Calculated properties

compound  space group  theory  volume [Å³/atom]  experimental value
SnSSe  C2/m  PET-MAD-S 1.6+D3(BJ) (machine-learned potential)  25  -
GaAl2P3  P3m1  GFN1-xTB (tight binding)  22  -
In$_2$Ga$_2$Se$_3$Te  Fmm2  MACE-MPA-0 (machine-learned potential)  28  -
BiSbSe$_3$  R3m  r2SCAN+rVV10  28  -
Sr$_4$Al$_3$InSn$_4$  P3m1  r2SCAN  30  -
Sb2Se3  Pnma  SevenNet-0+D3(BJ) (machine-learned potential)  26  volume = 27.09 Å³/atom (diffraction)
K$_4$Sb$_2$O$_5$  Amm2  PBE  22  -
GeCSi$_6$  Cm  PBEsol  18  -